formula, symmetry, case, functional, remark, result, observed
Sr2SnH8, C2/m, -1% (001) biaxial strain, HSE, -, cell length a 9.784 Å; unit cell dimension b 7.460 Å; cell length c 4.626 Å; density 3.143 g/cm^3; avg. NN distance rNN 2.051 Å; shortest H–neighbor distance in the first coordination shell 1.777 Å, -
Hf8Cr, I4/mmm, -, GGA-PBEsol, -, atomic volume 20 Å³ per atom, -
Mg2Hg5STe6, Cm, -, PET-MAD-S 1.6 (machine-learned potential), without LO-TO splitting, highest Γ-point phonon frequency 326 cm-1, -
TaPd7, Fm-3m, -, SevenNet-0 (machine-learned potential), -, lowest q = 0 optical phonon frequency ν_opt (minus sign if imaginary) 61.44 cm-1, -
SO2Cl2, Fdd2, -, r2SCAN+rVV10, doubtful, CBM effective mass 1.87 m_0, -
CsInSe2, C2/c, -, r²SCAN, -, incompressibility 12 GPa, -
In2Al4AsPSb4, Cm, +1.12% shear deformation between [001] and [010], r²SCAN, -, strain energy Es 0.370 meV/atom; τ 0.372 GPa, -
Mg2HfZrIr2Ga2, P-4m2, -, PET-OMat-S (machine-learned potential), -, incompressibility 124 GPa, -
FePd3Ni4, I4/mmm, -, rVV10, -, atomic volume 13 Å³ per atom, -
CrCoPt2, P4/mmm, +4.5% (001) biaxial strain, GGA-PBEsol, doubtful, atomic volume 14 Å³ per atom, unstrained CrCoPt2 (P4/mmm): volume = 13.66 Å³/atom (diffraction)
LaSeF, P63/mmc, +2% biaxial strain in the (0001) plane, GGA-PBEsol, -, lowest q = 0 optical phonon frequency ν_opt (minus sign if imaginary) 76.98 cm-1; average electronic part of the relative permittivity 6.502; long-wavelength index of refraction (isotropic average) 2.550, -
Pb2CGe, R3m, under uniaxial strain of -0.75% in the [0001] direction, PET-OMat-S (machine-learned potential), -, atomic volume 26 Å³ per atom, -
scheelite-type CaMoO4, I41/a, -, HISS, -, calculated band gap 5.4 eV, "band gap = 3.79 eV (tetragonal scheelite, powder, UV-vis diffuse reflectance)"
Hf2NbSi2Ge, Cmmm, -, GGA-PBEsol, -, incompressibility 141 GPa, -
TiNbMo6, P4/mmm, -, LAK, doubtful: it includes the strain energy of another functional's geometry, formation energy from the elements -0.1 eV atom⁻¹, -
K6Fe2O5, Cm, under uniaxial strain of +0.8% in the [001] direction, HSE, -, calculated band gap 2.7 eV, -
BaNbAs2O8, P-3m1, -, GGA-PBEsol, -, "near-Fermi-level density of states (DOS, window half-width ≈ 0.4 eV) 0.228 states/eV per atom", -
Co3AgRu3, I4mm, -, r²SCAN, doubtful: it includes the strain energy of another functional's geometry, formation energy from the elements 0.3 eV atom⁻¹, -
CaSn2S3, P-3m1, at 1.5 GPa, HSE, -, calculated band gap 0.8 eV, -
Hf2Ni4ZnGa, P-3m1, under uniaxial strain of +0.8% in the [1-100] direction, GGA-PBEsol, -, atomic volume 14 Å³ per atom, -
Sb4SSe5, C2/m, -1.2% biaxial strain in the (001) plane, GGA-PBEsol, -, "near-Fermi-level density of states (DOS, window half-width ≈ 0.2 eV) 0.180 states/eV per atom; strain energy Es 1.712 meV/atom; half-trace of the in-plane stress tensor (compression negative) -0.856 GPa", -
Ca3Al3Si2NbO14, P321, -, revTPSS, doubtful, hole effective mass (harmonic mean over directions) 2.962 m_0, -
BaPbF6, R-3, -, GGA-PBEsol, -, incompressibility 36 GPa, -
NbMoCo10, R-3, -, SevenNet-l3i5 (machine-learned potential), -, atomic volume 12 Å³ per atom, -
Ta3Au3Zn3Al2Ga, P-1, -, r²SCAN, -, atomic volume 16 Å³ per atom, -
LaIr2In2, I4/mmm, -, HSE, -, calculated band gap 0.0 eV, -
InSbS2, C2/m, -, HSE, -, atomic volume 27 Å³ per atom, -
La4PtSe3, Cmmm, under uniaxial strain of +0.5% in the [010] direction, vdW-DF, -, calculated band gap 0.0 eV, -
SrPtCd6, P4/mmm, using the SrPtIn6 cell parameters, r²SCAN, -, calculated band gap 0.0 eV, -
Re3Ir, Pm-3m, -, LDA+SOC, -, "near-Fermi-level density of states (DOS, window half-width ≈ 0.2 eV) 0.736 states/eV per atom; mean Fermi velocity ⟨vF⟩ 5.341 10⁵ m/s", -
Cs2TiBr4I2, Immm, -, GGA-PBEsol, -, formation energy from the elements -1.6 eV atom⁻¹, -
Nb2SSeTe2, P3m1, P3m1 atomic arrangement with 10% mixed pairs, r²SCAN, doubtful: it includes the strain energy of another functional's geometry, formation energy from the elements -0.8 eV atom⁻¹, -